Computed values

Within PBE, zincblende zinc sulfide ([110] axis strained uniaxially by -1%) (remark: without LO-TO splitting) is found to have an ω_max(Γ) of 264 1/cm. Experimentally, unstrained ZnS (F-43m) has a highest zone-centre phonon of 277 cm⁻¹ (Raman scattering at room temperature).
Within PBE, monoclinic Zr4Ti2NbMoSi8 [Cm] ([010] axis strained uniaxially by -0.8%) is found to have a volume per atom of 16.3 Å³/atom.
Within PET-MAD-S 1.6 (machine-learned potential), beta-tin nitride is found to have a bulk modulus B0 of 116 GPa. In experiments on Sn3N4 (γ, spinel, Fd-3m), the bulk modulus is 149 GPa (equation of state).
Within GFN1-xTB (tight binding), In4P3As [R3m] (+2% biaxial strain in the (0001) plane) is found to have a strain energy of 7.188 meV per atom and a mean in-plane stress σ∥ (positive = tensile) of 2.121 GPa.